First-principles data

| crystal | space group | system | experimental value | theory | remark | result |
|---|---|---|---|---|---|---|
| ZnAlBiS | R3m | - | - | DFT (r2SCAN) | - | density 5.349 g/cm³; mean distance to the nearest neighbour 2.444 Å; lattice constant a 4.218 Å; lattice constant c 20.15 Å; mean distance from the Bi site to its 4 nearest neighbours 2.653 Å |
| Ba4BiCl5 | Immm | - | - | DFT (r2SCAN) | - | density 4.014 g/cm³; mean distance to the nearest neighbour 3.192 Å; lattice constant a 4.953 Å; lattice constant b 8.830 Å; lattice constant c 17.70 Å; mean distance from the Bi site to its 6 nearest neighbours 3.423 Å |
| BaAg2SnO4 | I222, no. 23 | - | - | DFT (r2SCAN) | - | density 6.691 g/cm³; mean distance to the nearest neighbour 2.152 Å; lattice constant a 6.003 Å; lattice constant b 6.135 Å; lattice constant c 7.221 Å; mean distance from the O site to its 2 nearest neighbours 2.094 Å |
| Ag2CdSnTe3Se | Cm, no. 8 | - | - | DFT (r2SCAN) | - | density 5.824 g/cm³; mean distance to the nearest neighbour 2.690 Å; lattice constant a 8.922 Å; lattice constant b 9.033 Å; lattice constant c 7.796 Å; β of the conventional cell 124.4 ° |
| V2AlO | P6_3/mmc, no. 194 | - | - | DFT (r2SCAN) | - | density 5.327 g/cm³; mean distance to the nearest neighbour 2.235 Å; lattice constant a 2.708 Å; lattice constant c 14.22 Å; mean distance from the V site to its 3 nearest neighbours 2.088 Å |
| Ag2Zn2In2Se3S3 | P1, no. 1 | - | - | DFT (r2SCAN) | - | density 5.157 g/cm³; mean distance to the nearest neighbour 2.426 Å; lattice constant a 7.089 Å; lattice constant b 7.135 Å; lattice constant c 7.140 Å; mean distance from S to its 4 nearest neighbours 2.445 Å |
| InCdVBr6 | P312, no. 149 | - | - | DFT (r2SCAN) | - | density 4.669 g/cm³; mean distance to the nearest neighbour 2.671 Å; lattice constant a 6.918 Å; lattice constant c 6.501 Å; mean distance from the Cd site to its 6 nearest neighbours 2.769 Å |
| PbHg2ZnTe2S2 | Pmm2, no. 25 | - | - | DFT (r2SCAN) | - | density 6.641 g/cm³; mean distance to the nearest neighbour 2.614 Å; lattice constant a 4.413 Å; lattice constant b 9.124 Å; lattice constant c 6.166 Å; mean distance from Te to its 4 nearest neighbours 2.845 Å |
| BaZrO3 | R-3 | - | BaZrO3 (cubic, Pm-3m): density = 6.26 g/cm³ (theoretical (X-ray) density) | DFT (r2SCAN) | - | density 5.605 g/cm³; mean distance to the nearest neighbour 2.179 Å; lattice constant a 5.767 Å; lattice constant c 17.07 Å; mean distance from Ba to its 6 nearest neighbours 2.712 Å |
| Zr2Mo | P-3m1, no. 164 | - | - | DFT-PBEsol | - | density 8.013 g/cm³; mean distance to the nearest neighbour 2.856 Å; lattice constant a 4.695 Å; lattice constant c 6.046 Å; mean distance from the Zr site to its 8 nearest neighbours 2.939 Å |
| silver aluminum selenide | R-3m, no. 166 | - | AgAlSe2 (chalcopyrite, I-42d): density = 5.07 g/cm³ (X-ray) | DFT (r2SCAN) | - | density 6.059 g/cm³; mean distance to the nearest neighbour 2.654 Å; lattice constant a 3.717 Å; lattice constant c 20.12 Å; mean distance from the Al site to its 6 nearest neighbours 2.577 Å |
| Ta3RuN4 | P-6m2, no. 187 | - | - | DFT (r2SCAN) | - | density 13.51 g/cm³; mean distance to the nearest neighbour 2.170 Å; lattice constant a 2.943 Å; lattice constant c 11.46 Å; mean distance from the Ru site to its 6 nearest neighbours 2.334 Å |
| BaWF6 | Fm-3m, no. 225 | -1% uniaxial strain along [001] | - | DFT (r2SCAN) | - | density 3.858 g/cm³; mean distance to the nearest neighbour 2.035 Å; shortest distance from Ba to its first shell of neighbours 2.549 Å; longest distance from Ba to its first shell of neighbours 2.595 Å; mean transverse strain 0.083 % |
| marcasite-type OsP2 | Pnnm | - | density = 9.531 g/cm³ (loellingite, 298 K), a = 5.084, b = 5.874, c = 2.904 Å (120 K, diffraction, on the paper's own axes) | DFT (r2SCAN) | - | density 9.436 g/cm³; mean distance to the nearest neighbour 2.277 Å; lattice constant a 5.100 Å; lattice constant b 5.911 Å; lattice constant c 2.944 Å; mean distance from the P site to its 4 nearest neighbours 2.341 Å |
| Pb2Zn3CdO6 | C2, no. 5 | - | - | hybrid DFT (HSE06) | - | density 8.488 g/cm³; mean distance to the nearest neighbour 2.116 Å; lattice constant a 5.481 Å; lattice constant b 10.96 Å; lattice constant c 5.486 Å; β of the conventional cell 103.5 ° |
| Ni2ScGe2 | I4/mmm | - | - | DFT (r2SCAN) | - | density 6.879 g/cm³; mean distance to the nearest neighbour 2.449 Å; lattice constant a 3.883 Å; lattice constant c 9.849 Å; mean distance from the Sc site to its 16 nearest neighbours 3.068 Å |
| NiNb | P2_1/m, no. 11 | - | - | DFT-PBEsol | - | density 9.098 g/cm³; mean distance to the nearest neighbour 2.561 Å; lattice constant a 2.694 Å; lattice constant b 4.333 Å; lattice constant c 4.756 Å; β of the conventional cell 94.47 ° |
| Cs2SiGeH6 | Pm, no. 6 | - | - | DFT (r2SCAN) | - | density 2.865 g/cm³; mean distance to the nearest neighbour 1.880 Å; lattice constant a 5.165 Å; lattice constant b 5.866 Å; lattice constant c 7.510 Å; β of the conventional cell 108.4 ° |
| GaAl4N5 | I-4, no. 82 | - | - | DFT (r2SCAN) | - | density 3.876 g/cm³; mean distance to the nearest neighbour 1.896 Å; lattice constant a 6.948 Å; lattice constant c 4.396 Å; mean distance from the N site to its 4 nearest neighbours 1.903 Å |
| LaHfPd2 | P4/mmm, no. 123 | - | - | DFT (r2SCAN) | - | density 10.39 g/cm³ |
| Pt4Pd4ZnAg | C2/m, no. 12 | - | - | DFT (r2SCAN) | - | density 15.16 g/cm³; mean distance to the nearest neighbour 2.731 Å; lattice constant a 4.844 Å; lattice constant b 13.73 Å; lattice constant c 4.843 Å; β of the conventional cell 110.3 ° |
| ZrSiC2 | Pmn2_1, no. 31 | - | - | DFT (r2SCAN) | - | density 5.054 g/cm³; mean distance to the nearest neighbour 1.956 Å; lattice constant a 3.323 Å; lattice constant b 7.992 Å; lattice constant c 3.546 Å; mean distance from the Zr site to its 4 nearest neighbours 2.326 Å |
| TiAg5 | P4/mmm, no. 123 | - | - | DFT (r2SCAN) | doubtful: a missing or small moment may come from starting with too little spin, or none | density 9.470 g/cm³; mean distance to the nearest neighbour 2.870 Å; lattice constant a 2.870 Å; lattice constant c 12.50 Å; mean distance from the Ti site to its 12 nearest neighbours 2.883 Å |
| MnCu | P4/mmm | - | - | DFT (r2SCAN) | - | density 7.601 g/cm³; mean distance to the nearest neighbour 2.633 Å; lattice constant a 2.633 Å; lattice constant c 3.733 Å; mean distance from the Cu site to its 12 nearest neighbours 2.635 Å |
| BaAuSi | P6_3/mmc, no. 194 | - | - | DFT (r2SCAN) | - | density 7.370 g/cm³; mean distance to the nearest neighbour 2.850 Å; lattice constant a 4.337 Å; lattice constant c 10.03 Å; mean distance from the Au site to its 3 nearest neighbours 2.504 Å |
| CsRb3C4N4 | Fmm2 | - | - | hybrid DFT (HSE06) | - | density 2.432 g/cm³; mean distance to the nearest neighbour 1.805 Å; lattice constant a 9.196 Å; lattice constant b 13.25 Å; lattice constant c 11.06 Å; mean distance from Rb to its 8 nearest neighbours 3.244 Å |
| TaNb2Mo3 | P4/mmm, no. 123 | - | - | DFT (r2SCAN) | - | density 10.88 g/cm³; mean distance to the nearest neighbour 2.785 Å; lattice constant a 3.217 Å; lattice constant c 9.653 Å; mean distance from the Nb site to its 8 nearest neighbours 2.786 Å |
| Fe2Cu3 | I4/mmm, no. 139 | - | - | DFT (r2SCAN) | - | density 8.559 g/cm³; mean distance to the nearest neighbour 2.521 Å; lattice constant a 2.521 Å; lattice constant c 18.46 Å; mean distance from the Cu site to its 12 nearest neighbours 2.548 Å |
| copper germanide | I4/mmm, no. 139 | - | - | DFT (r2SCAN) | - | density 8.839 g/cm³; mean distance to the nearest neighbour 2.592 Å; lattice constant a 3.680 Å; lattice constant c 7.304 Å; shortest distance from Cu to another atom 2.592 Å |
| vacancy-ordered double perovskite Rb2SnCl6 | Fm-3m | -2% uniaxial strain along [001] | - | DFT (r2SCAN) | - | density 3.184 g/cm³; mean distance to the nearest neighbour 2.697 Å; shortest distance from Sn to its first shell of neighbours 2.440 Å; longest distance from Sn to its first shell of neighbours 2.451 Å; mean transverse strain 0.691 % |
| AuInTe2 | I-42d | - | - | DFT (r2SCAN) | - | density 7.055 g/cm³; mean distance to the nearest neighbour 2.765 Å; lattice constant a 6.440 Å; lattice constant c 12.87 Å; mean distance from the In site to its 4 nearest neighbours 2.835 Å |
| AgGaGe5 | P4/mmm, no. 123 | - | - | DFT (r2SCAN) | - | density 6.602 g/cm³; mean distance to the nearest neighbour 2.805 Å; lattice constant a 4.061 Å; lattice constant c 8.248 Å; mean distance from the Ge site to its first shell of neighbours 2.923 Å |